Computed values

## O3ScY (space group R3c, rhombohedral)
r²SCAN results
computed electronic band gap: 5.13 eV
experimental value: O3ScY (phase not stated): band gap 5.8 eV (film, co-sputtered on Ge)

## GaS, 2D sheet
HSE06@PBE results
computed electronic band gap: 3.36 eV

## MgZnO2 (space group P3m1), +2% biaxial strain in the (0001) plane
GLLB-SC results
computed electronic band gap: 3.82 eV
experimental value: Mg0.5Zn0.5O (alloy): band gap 4.5 eV (film, metastable solid solution)

## MoSeTe (space group P-6m2, hexagonal), [1-100] axis strained by +2.25%, remaining dimensions unchanged
r²SCAN results
computed electronic band gap: 0.48 eV

## β-MoSi2, under uniaxial strain of +1.6% in the [1-100] direction
HSEsol results
computed electronic band gap: 0.52 eV

## cubic perovskite F3KMg (space group Pm-3m, cubic), under biaxial strain of +2.4% in the (001) plane
AM05 results
computed electronic band gap: 6.76 eV

## FeSSe (space group Pmn21, orthorhombic)
GGA-PBE results
computed electronic band gap: 0.60 eV

## monoclinic Ge2In2O7, at 12 gigapascals
HSE06@PBE results
computed electronic band gap: 3.90 eV
experimental value: Ge2In2O7 (C2/m) at ambient pressure: band gap 4.43 eV

## NaCl-type CdS
GW (G0W0@PBE) results
computed electronic band gap: 0.88 eV
experimental value: CdS (phase not stated): band gap 2.3 eV (Pt-loaded photocatalyst)

## FIn2 (space group P-3m1, trigonal)
GGA-PBEsol results
computed electronic band gap: 0.00 eV

## Hf4S5Te3 (space group Pm, monoclinic), under uniaxial strain of -1.5% in the [010] direction
PBE+D3(BJ) results
computed electronic band gap: 0.00 eV

## CdMg2Se4Zn (space group P3m1, trigonal)
PBE0@PBE results
computed electronic band gap: 2.93 eV

## Al3As4Ga3P2 (space group P3m1, trigonal), applied [1-100]–[0001] shear of +1.12%
GGA-PBEsol results
computed electronic band gap: 0.99 eV

## InGaSe2, sheet
PBE0@PBE results
computed electronic band gap: 2.91 eV

## GeO4Zr (space group P-4m2, tetragonal)
GW (G0W0@PBE) results
computed electronic band gap: 2.05 eV

## SbW (space group P-6m2, hexagonal), at 10 gigapascals
r²SCAN results
computed electronic band gap: 0.00 eV

## Sc2Ge2Se5, sheet
LDA (VWN) results
computed electronic band gap: 0.79 eV

## CuPt-ordered GaInSb2
mBJ results
computed electronic band gap: 0.00 eV
experimental value: Ga0.5In0.5Sb (alloy, F-43m): band gap 0.34 eV

## zinc-blende SiGe (space group F-43m), at 1 GPa
HSE06@PBE results
computed electronic band gap: 1.04 eV
experimental value: Si0.5Ge0.5 (alloy, amorphous): optical gap 1.43 eV (film, hydrogenated a-Si,Ge:H, about 50 at.% Ge, magnetron sputtered, Tauc plot)

## Cd2Si2P3I3 (space group Cm)
rev-vdW-DF2 results
computed electronic band gap: 0.00 eV

## MoRe2Zr (space group P2/m, monoclinic), at 10 gigapascals
DFT-LDA results
computed electronic band gap: 0.00 eV

## B2NP (space group R3m, rhombohedral), under biaxial strain of -1% in the (0001) plane
DFT-LDA results
computed electronic band gap: 0.00 eV

## CdMgSSe (space group P3m1, trigonal), [11-20] axis strained by +3.6%, remaining dimensions unchanged
PBE0@PBE results
computed electronic band gap: 3.18 eV

## ScAu2FeO4 (space group C2/m), +1% biaxial strain in the (001) plane
PBE0 results
computed electronic band gap: 2.10 eV

## GaO4TlZn (space group R3m, rhombohedral), under biaxial strain of +0.75% in the (10-10) plane
GGA-PBEsol results
computed electronic band gap: 0.35 eV

## Al3AsP2 (space group Imm2, orthorhombic), under biaxial strain of +2.4% in the (001) plane
DFT-LDA results
computed electronic band gap: 1.12 eV

## GaN2Sc (space group P3m1, trigonal), with the lattice vectors of ScInN2
WC results
computed electronic band gap: 1.41 eV

## Ag2BrI (space group C2/m, monoclinic), applied [010]–[100] shear of +1.2%
GGA-PBE results
computed electronic band gap: 0.78 eV

## Ga3In5Ir4 (space group P-43m, cubic)
GGA-PBEsol results
computed electronic band gap: 0.00 eV

## Mg7Mn (space group Fm-3m, cubic)
GGA-PBEsol results
remark: not the ground state
computed electronic band gap: 0.00 eV

## S5Se3Sn4 (space group R3m, rhombohedral)
HSE06@PBE results
computed electronic band gap: 1.17 eV
experimental value: SnS1.25Se0.75 (alloy, P-3m1): optical gap 1.71 eV (300 K, piezoreflectance)

## MoS4W, 2D sheet
GGA-PBE results
computed electronic band gap: 1.70 eV